{"compound": "CdN6", "space_group": "C2", "method": "hybrid DFT (HSE06)", "volume [Å³ per atom]": 15.6}
{"compound": "IrCuO3", "space_group": "C2/m", "method": "DFT-PBEsol", "volume [Å³ per atom]": 11.2}
{"compound": "SrIn2S4", "space_group": "I422", "method": "DFT (r2SCAN)", "volume [Å³ per atom]": 26.3, "expt.": "SrIn2S4 (Fddd): volume 25.66 Å³/atom (diffraction)"}
{"compound": "TiVWFe9", "space_group": "R3m", "method": "DFT-PBEsol", "volume [Å³ per atom]": 11.1}
{"compound": "TlSbTe2", "space_group": "C2/m", "method": "DFT (r2SCAN)", "volume [Å³ per atom]": 34.2, "expt.": "TlSbTe2 (R-3m): volume 32.93 Å³/atom (diffraction)"}
{"compound": "AuCuGa2O4", "space_group": "P-6m2", "method": "r2SCAN+D4", "volume [Å³ per atom]": 11.4}
{"compound": "Cd3S2Te", "space_group": "Imm2", "method": "SevenNet-l3i5 (machine-learned potential)", "volume [Å³ per atom]": 29.2}
{"compound": "Ga4Se3S", "space_group": "C2/m", "method": "r2SCAN+rVV10", "volume [Å³ per atom]": 23.8}
{"compound": "TiAl", "space_group": "R-3m", "method": "SevenNet-0 (machine-learned potential)", "volume [Å³ per atom]": 16.8}
{"compound": "GeSiO4", "space_group": "Cmmm", "method": "hybrid DFT (HSE06)", "volume [Å³ per atom]": 8.5}
{"compound": "HfCoNiIn", "space_group": "F-43m", "method": "DFT (r2SCAN)", "volume [Å³ per atom]": 15.3}
{"compound": "VSn2TaTe2Se6", "space_group": "Pm", "method": "rev-vdW-DF2", "volume [Å³ per atom]": 26.1}